DFT results

| Compound | Symmetry | Case | observed | Method | Remark | Volume [Å³ per atom] |
|---|---|---|---|---|---|---|
| VGeSi | Fdd2 | +1.5% axial strain in the [100] direction | - | DFT (PBEsol) | - | 13.6 |
| NiCu2 | C2/m | - | - | DFT (PBEsol) | - | 10.9 |
| Zn3S2Se | P3m1 | - | - | PBE+D3(BJ) | - | 20.9 |
| Sn3GeO8 | Immm | +0.75% axial strain in the [010] direction | - | DFT (PBE) | - | 11.9 |
| calcite-type ScBO3 | - | under biaxial strain of +3.6% in the (0001) plane | unstrained ScBO3 (R-3c): volume 9.93 Å³/atom (diffraction) | MACE-MPA-0 (machine-learned potential) | - | 10.7 |
| Mo3TiN4 | R-3m | - | - | MACE-MPA-0 (machine-learned potential) | - | 10.3 |
| ReMo3Se8 | Imm2 | - | - | GFN1-xTB (tight binding) | doubtful: it relaxed to a cell whose proportions differ from the given one's by over 8% | 19.8 |
| Sb2S3 | C2/m | -1.5% biaxial strain in the (001) plane | unstrained Sb2S3 (Pnma): volume 24.16 Å³/atom (diffraction) | PBE+D3(BJ) | - | 23.6 |
| BaNiS2 | P4/nmm | -1% axial strain in the [001] direction | unstrained BaNiS2 (P4/nmm): volume 21.82 Å³/atom (diffraction) | DFT (PBE) | - | 21.8 |
| Pb7SiC8 | P3m1 | - | - | rev-vdW-DF2 | - | 17.5 |
| YLu3Ni4Sb4 | P-43m | at 12 gigapascals | - | DFT (PBEsol) | - | 18.1 |
| Li4AuInSn2 | R-3m | - | - | PET-MAD-S 1.6 (machine-learned potential) | - | 18.0 |
| Hf5N5O2 | C2/m | - | - | rSCAN | - | 11.4 |
| Sc2Ge2Te5 | P-3m1 | under biaxial strain of -1.6% in the (0001) plane | - | rev-vdW-DF2 | - | 27.9 |
| SbGaNAs | R3m | - | - | DFT (PBEsol) | - | 19.6 |
| In2GaAl2P5 | R3m | +3.6% uniaxial strain along [1-100] | - | DFT (PBEsol) | - | 22.7 |
| GeSi7 | Amm2 | - | - | GFN1-xTB (tight binding) | - | 22.3 |
| HfTe2 | P-3m1 | - | - | r²SCAN+rVV10 | - | 30.8 |
| PbSiCO | P3m1 | - | - | rev-vdW-DF2 | - | 14.6 |
| Ti5C2N3 | I4/mmm | - | - | GFN1-xTB (tight binding) | - | 9.5 |
| LiTaO3 | Cmcm | - | LiTaO3 (R3c): volume 10.57 Å³/atom (293 K, diffraction) | WC | - | 14.0 |
| TaNbC2 | R-3m | - | - | DFT (PBE) | - | 11.3 |
| Fe2CoNi | P2/m | under biaxial strain of -0.8% in the (100) plane | - | EAM (force field) | - | 11.3 |
| Sc2AlN3 | Immm | - | - | CHGNet 0.3.0+D3(BJ) (machine-learned potential) | - | 10.2 |
| Mo2S3Te | Imm2 | -0.8% axial strain in the [100] direction | - | PBE+D3(BJ) | - | 19.1 |
| CdZnO2 | P3m1 | +0.75% axial strain in the [0001] direction | - | DFT (PBEsol) | - | 14.0 |
| MoSn2 | P6222 | under biaxial strain of -1.6% in the (0001) plane | - | SevenNet-l3i5 (machine-learned potential) | - | 19.9 |
| Ca2ZrSnO6 | Fm-3m | - | - | DFT (PBEsol) | - | 13.4 |
| SnGeSi6 | Cm | Cm order with 50% unlike pairs | - | GFN1-xTB (tight binding) | - | 23.3 |
| PtPdAu2 | P2/m | - | - | DFT (PBEsol) | - | 15.8 |
| In7AlP7As | Pm | under biaxial strain of +0.5% in the (001) plane | - | r2SCAN meta-GGA | - | 25.5 |
| IrNi3Si4 | Pm | - | - | GFN1-xTB (tight binding) | doubtful: it relaxed to a cell whose proportions differ from the given one's by over 8% | 14.2 |